Computed values

At the DFT (r2SCAN) level, WMo2V8Hf (#156) shows a mean atomic volume of 14.6 A^3/atom.

According to SevenNet-0 (machine-learned potential), Al2ZnAu8 (#2) has a mean atomic volume of 17.7 A^3/atom.

At the DFT (PBEsol) level, GaInTe3 (#14) shows a mean atomic volume of 32.9 A^3/atom.

According to DFT (PBEsol), Ga2AuRe (#51) has a mean atomic volume of 15.8 A^3/atom.

According to DFT (r2SCAN), Sc6N5 (C2/m) has a mean atomic volume of 12.6 A^3/atom.

At the PET-MAD-S 1.6 (machine-learned potential) level, Ta2NbSiC4 (P3m1) shows a mean atomic volume of 13.2 A^3/atom.

In experiments on InP (F-43m), the volume is 25.41 Å³/atom (diffraction). At the BEEF-vdW level, B1 indium monophosphide shows a mean atomic volume of 21.6 A^3/atom.

According to PET-OMAD-S (machine-learned potential), InBaP (#129) has a mean atomic volume of 32.0 A^3/atom.

At the optPBE-vdW level, Hf4TeS3H4Br4 (#160) shows a mean atomic volume of 19.5 A^3/atom.

According to DFT (r2SCAN), Mg3SSe2 (#9) has a mean atomic volume of 24.9 A^3/atom.

At the DFT (PBEsol) level, HfSc4Y (#38) shows a mean atomic volume of 24.2 A^3/atom.

At the PET-MAD-S 1.6 (machine-learned potential) level, Ag3BiTe4 (Pmn21) shows a mean atomic volume of 34.3 A^3/atom.